Calculated properties

* Na2MoBr6 (R-3), -4.5% uniaxial strain along [11-20]: HISS largest atomic spin magnetic moment 1.690 μ_B
* Ta₂V₂CN (P3m1), on the lattice of Ta2Nb2CN: PBEsol average DOS within approximately ±0.2 eV of the Fermi level 0.548 states/eV per atom, free-carrier plasma energy averaged over all directions 3.593 eV, unscreened plasma energy in the basal plane 3.566 eV, Drude plasma energy ħω_p along the c axis 3.647 eV, orientation-averaged ρλ product 14.07 10⁻¹⁶ Ω m², ρ_0λ within the basal plane 13.47 10⁻¹⁶ Ω m²
* BaNi (P6₃/mmc): PBEsol softest optical mode frequency at q = 0 (negative if unstable) 39.99 cm-1
* NaScIn2Cl6 (R3): r2SCAN calculated band gap 3.3 eV
* In₃Al₃P₅As (Cm): PBEsol (remark: without LO-TO splitting) top zone-centre optical mode 430 cm-1
* AgLaZnIn₂ (I4mm): WC average DOS within approximately ±0.2 eV of the Fermi level 0.521 states/eV per atom
* La₂Al₂O₂Se₃S (Pmc2₁), on the lattice of La2Ga2O2Se3S: HSE06 calculated direct gap E_g,dir 2.545 eV
* W₃VGeSi₇ (P4mm): PBEsol C33 495.5 GPa, C44 204.3 GPa, Voigt-Reuss-Hill Poisson ratio ν_VRH 0.172, longitudinal sound velocity v_l (polycrystalline) 7.081 km s⁻¹, aggregate shear-wave velocity V_S 4.455 km s⁻¹, Debye temperature from elastic constants 615.5 K
* MgGa₂Se₂Te₂ (P1): PBEsol (remark: without LO-TO splitting) top zone-centre optical mode 278 cm-1
* Cd3Hg2S4Te (R3m): PBEsol B_0 55 GPa
* NiAuCu₂Sn₈ (I4/mmm): HSE06 average volume per atom 23 Å³/atom
* Sr₂Al₃Sn (R3̄m): HSE12s calculated band gap 0.0 eV
* SrPtTeO₆ (P312): r2SCAN+D3(BJ) static dielectric constant κ 9
* Tl2HgSiSe4 (I-42m), -1.5% biaxial strain in the (100) plane: LDA calculated band gap 0.7 eV
* BSbO4 (F-43m): PBEsol (remark: doubtful) hole effective mass (harmonic mean over directions) 2.424 m₀
* silicon carbide (Imm2): r2SCAN softest optical mode frequency at q = 0 (negative if unstable) 268.2 cm-1
* hafnium digermanide (Cmcm), -4.5% biaxial strain in the (010) plane: HSE06 softest optical mode frequency at q = 0 (negative if unstable) 85.54 cm-1
* CaLaNi₂As₂ (P3̄m1): PET-OMat-S (machine-learned potential) average volume per atom 20 Å³/atom
* indium(III) oxide (P6₃/mmc), at 2 GPa: LC-ωPBE+SOC calculated direct gap E_g,dir 8.250 eV; vs expt.: In2O3 (cubic bixbyite, Ia-3) at ambient pressure: optical gap 3.75 eV
* CaMg₂Bi₂ (P3̄m1), -1.5% biaxial strain in the (0001) plane: vdW-DF3-opt2 strain energy per atom 3.722 meV per atom, ⟨σ_∥⟩ (tension positive) -1.356 GPa
* Pb3SnS4 (Amm2): r2SCAN-L calculated band gap 1.0 eV
* NaLi₂AgI₄ (I4̄2m): r2SCAN hole effective mass (harmonic mean over directions) 1.113 m₀
* PbCd₃Se₂Te₂ (Cm): HISS average volume per atom 33 Å³/atom
* scandium orthophosphate (Cmmm): GW (G0W0 from r2SCAN) calculated direct gap E_g,dir 3.555 eV
* MoAu₂Cu (P4/mmm): PET-OMat-S (machine-learned potential) C44 70.53 GPa, Voigt-Reuss-Hill Poisson ratio ν_VRH 0.371, longitudinal sound velocity v_l (polycrystalline) 3.897 km s⁻¹, aggregate shear-wave velocity V_S 1.762 km s⁻¹, Debye temperature from elastic constants 236.5 K
* PbAl2ZrO6 (P-3m1): TM hole effective mass (harmonic mean over directions) 1.418 m₀
* SrGa₄ (Fmmm): HSE12s (remark: doubtful) average DOS within approximately ±0.4 eV of the Fermi level 0.180 states/eV per atom
* Hf2NbSe6 (R-3): r2SCAN+D3(BJ) average DOS within approximately ±0.2 eV of the Fermi level 0.477 states/eV per atom
* NiPbF₆ (R3̄): PBEsol a 5.173 Å, c-axis length 14.12 Å, calculated density 5.781 g cm⁻³, average nearest-neighbor distance 1.969 Å; vs expt.: a = 5.21, c = 14 Å (diffraction)
* Mg3Zn4O7 (R3m), +1% biaxial strain in the (0001) plane: TASK calculated direct gap E_g,dir 2.671 eV
* CsSrH₂F (P4/mmm), at 0.5 GPa: BEEF-vdW average volume per atom 23 Å³/atom
* Mo₃Rh (Pm3̄n): OFR2 calculated band gap 0.0 eV